[DFT-r2SCAN] (11-21)-oriented Hf3Cu4Ge2 surface (space group P-62m, hexagonal) (remark: on the Cu side of (11−21), O next to Hf, H to Cu and Hf): barrier to splitting adsorbed H2O in r2SCAN = 0.29 eV, energy of H2O's fragments side by side in r2SCAN = -2.89 eV, transition-state energy for splitting H2O in r2SCAN = -0.906 eV
[BEEF-vdW, on RPBE's structures] (01-12)-oriented Ta2NbC3 surface (space group P-3m1, trigonal), slab: large: adsorption energy of CO by BEEF-vdW = -0.73 eV
[DFT-r2SCAN] HfTi2N4 (space group Cmcm), interstitial P: binding energy of one added P atom = 1.03 eV, volume that one added P atom takes up = 12.3 Å³, change of the cell's net moment with one P atom added = 0.00 μB
[DFT-r2SCAN] TaNi5Zn2 (space group I4/mmm), (112) surface, no spin: work function = 4.5 eV
[DFT-r2SCAN] CdAsP (space group Pna21): density = 4.78 g/cm³, energy above competing phases = 26 meV/atom, cohesive energy = 2.59 eV/atom
[G0W0@r2SCAN (with r2SCAN's spin-orbit coupling added)] Ag3AuTe2 (space group I4132): computed least direct gap by G0W0 with spin-orbit coupling = 0.40 eV, computed excess of the least direct gap over the band gap by G0W0 with spin-orbit coupling = 0.03 eV
[DFT-PBEsol] Ca4Zn3Si (space group Pmm2): formation energy = -0.3 eV per atom
[DFT-r2SCAN] KN3O4 (space group P2_1/c, monoclinic): density = 2.24 g/cm³, energy above competing phases = 251 meV/atom, cohesive energy = 3.77 eV/atom [experiment: density = 2.201 g/cm³]
[DFT-HSE06] ordered Mg0.8Zn0.2Se (space group Cmc2_1, orthorhombic): computed band gap = 3.4 eV
[r2SCAN+rVV10] (113)-oriented Hg4In5Se surface (space group R-3m, rhombohedral): work function = 4.1 eV
[DFT-r2SCAN] Li3MgMnN3 (space group R-3, rhombohedral): formation energy = -0.6 eV per atom
[r2SCAN+rVV10] Tl2MnCl4 (space group P21/m), (10-1) surface: ionization potential = 5.9 eV
[r2SCAN+rVV10] HgGaSbTe (space group Pmm2, orthorhombic): shear modulus = 19 GPa, Young's modulus = 51 GPa
[DFT-r2SCAN] NbWB (space group Cmcm, orthorhombic): volume = 13 Å³ per atom
[DFT-r2SCAN] CdGaPS (space group R3m), (01-18) surface: surface energy = 0.6 J/m²
[r2SCAN+rVV10] GaZr4N3 (space group P6_3/mmc, hexagonal): volume = 14 Å³ per atom
[DFT-r2SCAN] (010)-oriented BePt7(SO4)8 surface (space group P-1, triclinic): surface energy = 0.6 J/m²
[r2SCAN+rVV10] Th5Ge3 (space group P6_3/mcm, hexagonal): density = 10.42 g/cm³, energy above competing phases = 64 meV/atom, cohesive energy = 6.15 eV/atom, states at Fermi level = 0.55 per eV per atom
[r2SCAN+rVV10, against HSE06's band edges] SiSeS (space group P2_1/c, monoclinic), Sc interstitial: defect's donor level, below the conduction-band bottom = 1.43 eV, defect's acceptor level, above the valence-band top = 2.26 eV, defect's deepest level, from the nearer band edge = 1.43 eV
[RPBE] (001)-oriented GdCoSi surface (space group P4/nmm, tetragonal): adsorption energy of O by RPBE = -1.52 eV, adsorption energy of C by RPBE = 2.43 eV, adsorption energy of C less that of O by RPBE = 3.949 eV
[DFT-r2SCAN] CsBi2CuS4 (space group Cmc2_1, orthorhombic): volume = 27 Å³ per atom [experiment: volume = 26.35 Å³/atom (diffraction)]
[r2SCAN+rVV10] Cd8Zn3PtTe12 (space group P1), no spin: volume = 32 Å³ per atom
[DFT-HSE06] Ag4Sn3Se8 (space group P4_132, cubic): computed band gap = 0.1 eV
[DFT-r2SCAN] Ba24TiNb15O64 (space group R3m, rhombohedral): density = 5.29 g/cm³, energy above competing phases = 41 meV/atom, cohesive energy = 6.33 eV/atom, states at Fermi level = 0.11 per eV per atom
[DFT-HSE06] ordered Zr0.875Ti0.125Mo2O8 (space group C2/m, monoclinic): computed band gap with spin-orbit coupling = 4.25 eV
[DFT-r2SCAN] HfCu2 (space group I4/mmm), (103) surface: work function = 4.2 eV
[DFT-r2SCAN] (010)-oriented MnFe2Ge3 surface (space group Cmmm, orthorhombic): work function = 4.6 eV
[DFT-HSE06] Ba24CrHf5O36 (space group P-1, triclinic): computed band gap = 2.6 eV
[DFT-r2SCAN] SrAu2Al3 (space group C2/m, monoclinic): density = 7.67 g/cm³, energy above competing phases = 25 meV/atom, cohesive energy = 3.84 eV/atom, states at Fermi level = 0.37 per eV per atom
[DFT-HSE06] Na3GeTaSi3O12 (space group Ia-3, cubic): net magnetic moment = 0.0 μB per atom
[r2SCAN+rVV10, against HSE06's band edges] Cs2Se2 (space group Pbam, orthorhombic), H interstitial: defect's acceptor level, above the valence-band top = 0.80 eV, defect's deepest level, from the nearer band edge = 0.80 eV, formation energy of interstitial H⁺ at the valence-band top = 0.83 eV
[DFT-r2SCAN] BaPdF4 (space group I4/mcm, tetragonal): net magnetic moment = 0.0 μB per atom